SrSi2-type BaSi2: calculated and measured properties

### Lattice constant a
| source | value | notes |
|---|---|---|
| experiment | 6.715 Å | - |
| experiment | 6.715 Å | SrSi2 type |
| PBE | 6.755 Å | calculated |
| HSE06 | 6.711 Å | calculated |
| PBEsol | 6.659 Å | calculated |
| r²SCAN | 6.736 Å | calculated |